First-principles data

Formula; Symmetry; Case; Method; Remark; Result; experimental value
CuCNO; No. 160; -; PBE+D3; doubtful; directionally averaged hole effective mass (harmonic mean) 2.043 m₀; -
CaCO3; No. 62; (001) biaxial strain, ε = +2.4%; SevenNet-0+D3(BJ) (machine-learned potential); -; atomic volume 12.6 A^3/atom; unstrained CaCO3 (Pnma): volume = 11.35 Å³/atom (diffraction)